Simulation summary

When SrPdAuSi2 (space group I-4m2) (uniaxial [110] strain of +2.4%, laterally clamped) is calculated with DFT (r2SCAN), the theoretical band gap is 0.00 eV.

When Sc2CoIn (space group P4/mmm) (-1.5% biaxial strain parallel to (100), zero out-of-plane strain) is calculated with hybrid DFT (HSE06) (remark: without LO-TO splitting), the highest zone-center phonon frequency is 269 cm-1.

When Cs3RbAu2P2 (space group Pm) is calculated with r2SCAN+SOC, the formation energy is -0.58 eV/atom.

When AlIn2B2As5 (space group Cm) is calculated with PBEsol+D3(BJ) (remark: doubtful: the gap is so narrow that the bands may be inverted), the mean electron effective mass is 0.06 m_e.

In experiments on Ni0.5Pt0.5 (alloy, Fm-3m), the saturation moment per atom is 0.22 μB (average moment per atom). When PtNi (space group R-3m) is calculated with HISS, the net magnetic moment is 0.69 μB/atom.

When MgSb2F12 (space group P-1) is calculated with r2SCAN+D3(BJ), the density is 4.236 g/cm³, the mean distance to the nearest neighbour is 1.900 Å, the lattice constant a is 4.975 Å, the lattice constant b is 5.353 Å and the mean distance from Sb to its 6 nearest neighbours is 1.901 Å.

We ran BEEF-vdW on Ca3PdAs4 (space group Immm) (with the lattice vectors of Sr3PdAs4) and found that its density of states within about 0.2 eV of the Fermi level is 0.349 states/eV per atom.

We ran PET-OMat-S (machine-learned potential) on TiTaSi (space group P4/nmm) (remark: without LO-TO splitting) and found that its highest zone-center phonon frequency is 368 cm-1.

We ran PET-OMat-S (machine-learned potential) on Ir4P4TeS3 (space group R3) and found that its formation energy is -0.62 eV/atom.

When SrOs2O6 (space group P-31m) is calculated with DFT (PBEsol) (remark: without LO-TO splitting), the highest zone-center phonon frequency is 655 cm-1.

When Mn2InGa (space group P4/mmm) is calculated with DFT (PBEsol) (remark: without LO-TO splitting), the highest zone-center phonon frequency is 260 cm-1.

We ran MACE-MPA-0 (machine-learned potential) on AgBSiO4 (space group I-4) and found that its volume is 11.6 Å³/atom.

When Sc5C3N (space group P63mc) (+1.5% shear deformation between [0001] and [1-100]) is calculated with MACE-MPA-0 (machine-learned potential), the energy relative to the unstrained cell is 0.756 meV/atom and the shear stress is 1.066 GPa.

As measured, GaAl2N3 (alloy, P63mc) has a band gap of 4.87 eV (film, optical transmittance and reflectance). When GaAl2N3 (space group Imm2) (pressure: 6 GPa) is calculated with DFT-LDA, the theoretical smallest direct gap is 3.398 eV.

When TiNi2Pb (space group Fm-3m) is calculated with DFT (r2SCAN), the density is 10.57 g/cm³, the mean distance to the nearest neighbour is 2.669 Å, the lattice constant a is 6.163 Å and the mean distance from the Pb site to its 8 nearest neighbours is 2.669 Å.

We ran DFT (PBEsol) on Ca4PtPd (space group C2/m) (remark: without LO-TO splitting) and found that its highest zone-center phonon frequency is 198 cm-1.

When OsNO2F6 (space group Cmmm) (pressure: 6 GPa) is calculated with rVV10, the net magnetic moment is 0.30 μB/atom.

When Ag3Pd5Ni2 (space group Pm) is calculated with SevenNet-0 (machine-learned potential), the bulk modulus is 137 GPa.

When Ta2Ti3VC3 (space group P3m1) is calculated with DFT (r2SCAN), the formation energy is -0.68 eV/atom.

We ran SCAN on Sr2CdSb2 (space group Cmc21) (remark: doubtful: it includes the strain energy of another functional's geometry) and found that its formation energy is -0.96 eV/atom.

We ran MACE-MPA-0 (machine-learned potential) on LaPtInGa2 (space group F222) and found that its highest zone-centre vibration of the computed cell is 227.3 cm⁻¹.

Experimentally, Na2ZnO2 (phase not stated) has a formation enthalpy of -188 kcal/mol (298 K). When Na2ZnO2 (space group R-3m) is calculated with DFT (r2SCAN), the formation energy is -1.24 eV/atom.

When tetragonal SiS2 (space group I-42d) (uniaxial [100] strain of +1%, laterally clamped) is calculated with DFT (PBEsol), the theoretical smallest direct gap is 3.060 eV.

We ran SCAN+rVV10 on FrInO2 (space group I-42d) (+1% [100] uniaxial strain) and found that its energy relative to the unstrained cell is 0.440 meV/atom and its uniaxial stress, positive in tension is 0.767 GPa.

When LaRuGe (space group P4/nmm) is calculated with hybrid DFT (HSE06), the density of states within about 0.2 eV of the Fermi level is 0.690 states/eV per atom.

We ran DFT (r2SCAN) on In4AlAs3Sb2 (space group Cm) and found that its volume is 29.7 Å³/atom.

We ran DD-r2SCANH on Na2ThSb2 (space group P-3m1) and found that its theoretical smallest direct gap is 1.876 eV.

When Cd2HgZnS4 (space group P-4m2) is calculated with DFT (PBEsol), the bulk modulus is 65 GPa.

When Sn2Se2S (space group Pm) is calculated with rVV10, the mean distance from Se to its 3 nearest neighbours is 2.838 Å and the mean distance from S to its 3 nearest neighbours is 2.787 Å.

As measured, unstrained Al2O3 (R-3c) has an exciton binding of 0.13 eV (from a model of the critical points, by vacuum ultraviolet spectroscopy). As measured, unstrained Al2O3 (phase not stated) has a refractive index of 1.76 (at 760 nm). We ran HSE06+BSE on theta-Al2O3 ((001)-plane biaxial strain: -1%) and found that its binding energy of the lowest direct exciton is 0.539 eV, its energy of the lowest bright exciton is 6.483 eV and its refractive index at 589 nm with excitons is 1.765.

When Ti3GaC (space group Cmcm) (-0.8% [001] uniaxial strain) is calculated with DFT-LDA, the density of states within about 0.2 eV of the Fermi level is 0.710 states/eV per atom.

When Mg2Zn2S3Te (space group Amm2) (at 4 GPa) is calculated with DD-r2SCANH, the theoretical smallest direct gap is 2.719 eV.